DFT results

Mg3Cd3Se5Te (P3m1), -2.4% uniaxial strain parallel to [0001]; MACE-MPA-0 (machine-learned potential); lowest zone-center optical phonon frequency (negative if imaginary) 23.46 cm-1
Co4Hf3Ga (Im-3m); MACE-MPA-0 (machine-learned potential); E_form -0.39 eV atom⁻¹
hexagonal-diamond germanium; r2SCAN meta-GGA; Voigt–Reuss–Hill shear modulus 54.64 GPa; aggregate Young's modulus Y (VRH) 130.6 GPa; elastic stiffness coefficient c11 152.9 GPa; elastic stiffness coefficient c12 37.78 GPa; elastic stiffness coefficient c13 21.83 GPa; elastic stiffness coefficient c33 173.6 GPa [measured: Ge (Fd-3m): shear modulus = 55.3 GPa, Young's modulus = 130 GPa]
InSH (P-6m2), using the ScSH cell parameters; HSE06 hybrid DFT; calculated bandgap 0.00 eV
LiAgSe (F-43m); SCAN0; calculated bandgap 1.75 eV
La2Pd2GeAs (P-6m2), at 2 GPa; r2SCAN meta-GGA (remark: without LO-TO splitting); top zone-centre optical mode 216 cm-1
MoFe5 (C2/m); r2SCAN meta-GGA (remark: doubtful); lowest zone-center optical phonon frequency (negative if imaginary) 166.1 cm-1
Hf3NbCN3 (Pmmm); PBEsol+DMFT; largest long-lived d-shell local moment in the paramagnetic state 0.159 μ_B; largest instantaneous d-shell moment m_inst 1.620 μ_B; quasiparticle mass enhancement 1.083